Computed values

Q: What does r2SCAN+U give for AlMg14NiO16 (Pmmm, #47)?
A: The formation energy is -2.91 eV/atom.

Q: What does r2SCAN+rVV10 give for CdCl6TlY (P-31c, #163)?
A: The mean electron effective mass is 0.81 m_e.

Task: estimate the DFT (r2SCAN) result for Ba5Ge4 (C2/m).
Answer: elastic constant (C46) 0.2 GPa

Task: estimate the DFT (r2SCAN) result for AgAlZn4 (F-43m, #216).
Answer: states at the Fermi level per eV per atom of its element (Ag 4d) 0.044, states at the Fermi level per eV per atom of its element (Zn 3d) 0.008 and states at the Fermi level per eV per atom of its element (Al 3p) 0.24

Task: estimate the hybrid DFT (HSE06) result for Cu2GeS2Se2Zn (Fmm2, #42).
Answer: calculated least direct gap 1.14 eV and calculated band gap with spin-orbit coupling 1.13 eV
In the lab, Cu2GeS2Se2Zn (alloy, I-4) shows a band gap of 1.69 eV (film, external quantum efficiency edge).

Task: estimate the r2SCAN+rVV10 result for Ag2AuCl8Pd (P-1, #2).
Answer: states at Fermi level with spin-orbit coupling 0.43 per eV per atom

Task: estimate the r2SCAN+rVV10 result for AsBiSSn (Pmm2, #25).
Answer: formation energy -0.21 eV/atom

Task: estimate the r2SCAN+rVV10 result for Ag2Cl9PdRb3 (P-3m1, #164).
Answer: reflectance (450 nm) 12 %, reflectance (550 nm) 29 %, reflectance (633 nm) 39 % and reflectance (650 nm) 40 %

Q: What does DFT (r2SCAN) give for Mo2Nb3Ta2 (R-3m, #166)?
A: The interband ε2 (0.5 eV) is 87, the interband ε2 (0.75 eV) is 59, the interband ε2 (1 eV) is 32, the interband ε2 (1.25 eV) is 25, the interband ε2 (1.5 eV) is 23 and the interband ε2 (2 eV) is 24.

Task: estimate the DFT (r2SCAN) result for Rh2ZnZr (P4/mmm, #123).
Answer: unscreened plasma energy of free electrons 3.06 eV, least unscreened plasma energy over polarisations 2.77 eV, lowest plasmon 12.46 eV, sunlight absorbed by an opaque piece 46 %, daylight through a 10 nm film 24 % and width of hyperbolic range 0.00 eV

Task: estimate the DFT (r2SCAN) result for AlO6PaPd (P312, #149).
Answer: distance to the next valence band 0.21 eV

Q: What does r2SCAN shifted to the HSE06 gap give for AcZrSbO6 (P-31c)?
A: The refractive index at long wavelengths is 1.89, the electronic permittivity is 3.57, the refractive index at 589 nm is 1.92, the birefringence at long wavelengths is 0.060, the birefringence at 589 nm is 0.065 and the Abbe number is 44.

Task: estimate the r2SCAN with spin–orbit coupling result for hydrophilite (calcium chloride).
Answer: r2SCAN gap with the coupling 6.04 eV
In the lab, CaCl2 (Pnnm) shows a band gap of 10.5 eV (single crystal, XPS and quantum yield).

Q: What does r2SCAN shifted to the HSE06 gap give for Eu2Mo4O15 (P-1)?
A: The onset of direct absorption at 1 per μm is 2.87 eV, the calculated onset above band gap is 0.00 eV, the onset of direct absorption at 10 per μm is 5.85 eV, the direct absorption at 589 nm is 0.00 per μm and the efficiency of an ideal solar cell 0.5 μm thick by direct absorption is 5.9 %.

Q: What does DFT (r2SCAN) give for Mn2TiAl (P4/mmm)?
A: The interband ε2 (3 eV) is 17 and the interband ε2 (5 eV) is 11.

Q: What does DFT (r2SCAN) give for CuNi4Rh4 (I4/mmm, #139)?
A: The log moment slope with log volume is 1.66 and the hydrostatic bulk modulus is 217 GPa.